Simulation summary

## C4F6 (space group R-3m), at 4.5 GPa
r2SCANh results
computed energy gap: 7.11 eV

## PdCuTi (space group P6/mmm)
PBEsol results
cell volume per atom: 14.1 Å3/atom

## CrVO4-type GaPO$_{4}$ (space group Cmcm)
DD-RSH-CAM results
computed smallest valence-to-conduction band gap at the same k-point: 7.758 eV
measured: GaPO4 (P3121): band gap = 7.1 eV

## ZrSi3S8 (space group C2/m)
r2SCAN+D3(BJ) results
crystal density: 3.081 g cm⁻³
mean NN distance: 2.350 angstrom

## Bi$_{2}$Zn$_{4}$O (space group I4/mmm)
r2SCAN results
formation enthalpy: -0.12 eV/atom

## Al$_{4}$NP$_{2}$Sb (space group P3m1)
PET-OMat-S (machine-learned potential) results
remark: without LO-TO splitting
highest Γ-point phonon frequency: 683 cm^-1

## Ir$_{10}$VTa (space group Imm2), +3.6% biaxial strain in the (001) plane
r2SCAN results
a: 8.565 angstrom
b lattice parameter: 9.078 angstrom
unit-cell edge length c: 4.651 angstrom
crystal density: 19.79 g cm⁻³
mean NN distance: 2.700 angstrom
min. Ta–1NN distance: 2.732 angstrom

## CoY$_{3}$Te (space group P2$_{1}$/m), +4.5% shear strain between [010] and [100]
HSE12s results
remark: doubtful: the cells may differ in a second way, such as a distortion that only some of them made, so their differences needn't come from the stated change
DOS within ~0.2 eV of E$_{F}$: 0.425 states/eV per atom
strain energy: -4.999 meV per atom
shearing stress (τ): 0.884 GPa